DFT results

KAg3Cl5F (space group No. 38) was studied in HSE06, where its computed bandgap equals 0.00 eV.
Within HSE06, HoMn2Si2 (space group I4/mmm) is found to have a computed bandgap of 0.00 eV.
Within HSE06, TiW3(0001) surface (space group No. 166) (thickness t = 4.6 Å) is found to have a computed bandgap of 0.00 eV.
The (10-11) surface of Nb6Ni7 (space group R-3m) (8.2 Å film) was studied in HISS, where its computed bandgap equals 0.00 eV.
Experiment gives SiSbTe3 (R-3) a band gap of 0.6 eV (powder, optical absorption edge). SiSbTe3 (space group No. 148) was studied in HSE12s, where its computed bandgap equals 0.91 eV.
Within r2SCAN+rVV10, Mn2ReCdGe2 (space group No. 66) is found to have a computed bandgap of 0.00 eV.
Within HISS, Sr2Ni4GeSi(10-10) surface (space group No. 164) (thickness t = 10.5 Å) is found to have a computed bandgap of 0.00 eV.
Within HSE06, Ni2AuZn(100) surface (space group No. 59) (thickness t = 4.2 Å) is found to have a computed bandgap of 0.00 eV.
Within HSE06, VW2Cr3(101) surface (space group No. 123) (thickness t = 11.2 Å) is found to have a computed bandgap of 0.00 eV.
Within HSE06, Ba3Mg2(110) surface (space group No. 123) (thickness t = 6.0 Å) is found to have a computed bandgap of 0.00 eV.
Ni5Al3(100) surface (space group No. 55) (thickness t = 9.9 Å) was studied in r²SCAN, where its computed bandgap equals 0.00 eV.
Within r²SCAN, the (110) surface of MgCoAs (space group Pnma) (8.4 Å film) (remark: doubtful) is found to have a computed bandgap of 0.00 eV.
The (001) surface of Hf2CuSi4 (space group Cmcm) (7.3 Å film) was studied in LDA, where its computed bandgap equals 0.00 eV.
Within PBEsol+DMFT, Y2CrMnO6 (space group No. 14) (remark: not the ground state) is found to have a computed bandgap of 1.43 eV.
Within GW (G0W0@r2SCAN), ordered Ba2Si0.5Ge0.5 (space group No. 166) is found to have a computed bandgap of 0.26 eV.
Rb2CaZn2Se4 (space group No. 12) was studied in HISS, where its computed bandgap equals 3.18 eV.
Within PBEsol+U+SOC, a sheet of CrAlSe3 (space group P21/m) (1 layer) is found to have a computed bandgap of 0.75 eV.
Within HSE12s, TaCrAlC(11-20) surface (space group No. 187) (thickness t = 7.4 Å) is found to have a computed bandgap of 0.00 eV.
As measured, bulk InSn (phase not stated) has a band gap of 0 eV (a metal, no gap). Within BEEF-vdW, the (110) surface of InSn (space group I41/amd) (3.4 Å film) is found to have a computed bandgap of 0.00 eV.
The (010) surface of ScWO4 (space group Cmmm) (3.5 Å film) was studied in HSE06, where its computed bandgap equals 0.00 eV.
Within BEEF-vdW, a two-dimensional crystal of ScPoBr (space group No. 59) (2-layer slab) is found to have a computed bandgap of 0.39 eV.
Within HSE06, a sheet of LiCrBr4 (space group P2/m) (1 layer) is found to have a computed bandgap of 2.32 eV.
ZnCdHg3S2Te3 (space group Pm) was studied in SG4, where its computed bandgap equals 0.00 eV.
MoInO4 (space group No. 15) was studied in SCAN+rVV10, where its computed bandgap equals 0.00 eV.
RhGeTe(100) surface (space group No. 61) (thickness t = 9.5 Å) was studied in PBEsol (remark: doubtful: the gap is so narrow that the bands may be crossed or inverted), where its computed bandgap equals 0.03 eV.
A two-dimensional crystal of Nb2Mo3Se10 (space group No. 8) (1 ML) was studied in rVV10, where its computed bandgap equals 0.18 eV.
Within HISS, V5Cr4Ni(101) surface (space group No. 123) (thickness t = 11.3 Å) is found to have a computed bandgap of 0.00 eV.
A (010)-oriented film of Hf2S3 (around 11 Å in thickness) was studied in r²SCAN, where its computed bandgap equals 0.00 eV.
Within HSE06, FeCo3(100) surface (space group No. 139) (thickness t = 3.5 Å) is found to have a computed bandgap of 0.00 eV.
tetragonal TaNi3 was studied in HSE06, where its computed bandgap equals 0.00 eV.
Measurements on InS (orthorhombic, Pnnm) find a band gap of 2.11 eV (single crystal, 10 K, optical absorption). Within HSE06+D3(BJ), InS (space group Cmcm) is found to have a computed bandgap of 1.49 eV.
Within PBEsol, Sc4Pd2AuGa (space group No. 166) is found to have a computed bandgap of 0.00 eV.